Al1 Ge1 O6 Si1 in No. 3, at the lattice parameters of GaGeSiO6 by DFT-PBEsol → DOS within ~0.2 eV of E_F 0.752 states/eV per atom
perovskite SrTaNO2, (001)-plane biaxial strain: +2.4% by DFT-PBEsol → ε_zz (z normal to the (001) plane) -1.034 %
Hf1 O6 Pb2 Ti1 in No. 225 by PBE+U → directionally averaged hole effective mass (harmonic mean) 0.480 m_e
Nb1 O6 Sn1 Sr2 in No. 87 by MACE-MPA-0 (machine-learned potential) → enthalpy of formation -2.62 eV/atom
TaW4C5 in P-6m2 by MACE-MPA-0 (machine-learned potential) → stiffness matrix element C44 181.3 GPa
Bi1 Ge1 Sb1 Te4, 2D sheet, in-plane ε_xx = ε_yy = +1% by PET-MAD-S 1.6 (machine-learned potential) → strain-induced change in total energy 1.271 meV per atom, average in-plane stress σ_2D (+ tensile, − compressive) 0.880 N/m
SnGe2O6 in C2/c, -0.5% biaxial strain in the (001) plane by PET-MAD-S 1.6 (machine-learned potential) → softest optical mode frequency at q = 0 (negative if unstable) 90.13 cm⁻¹
H1 Li1 O6 P2 in No. 155 by HSE06@PBE → computed minimum direct band gap 5.218 eV
C1 Ge1 Si1 Sn1 in No. 160 by DFT (LDA) → volume per atom 17.0 Å^3/atom
Sb2 Se3 in No. 12 by PET-OMat-S+D3(BJ) (machine-learned potential) → volume per atom 26.7 Å^3/atom [experiment: Sb2 Se3 (Pnma): volume 26.92 Å³/atom (diffraction)]
hexagonal diamond Si in No. 194, +0.8% strain applied along the [0001] axis by GFN1-xTB (tight binding) → volume per atom 22.1 Å^3/atom [experiment: unstrained Si (Fd-3m): volume 20.02 Å³/atom (300 K, diffraction)]
C6 Si5 Ti1 in No. 156 by DFT-PBE (remark: doubtful) → ε_s 13.9